Simulation summary

compound & system & method & remark & highest Γ-point phonon frequency [cm-1] & measured \\
\hline
zinc-blende indium nitride & -3% biaxial strain in the (001) plane & LDA & without LO-TO splitting & 506 & InN (F-43m): highest zone-centre phonon = 457 cm⁻¹ (film, Raman scattering) \\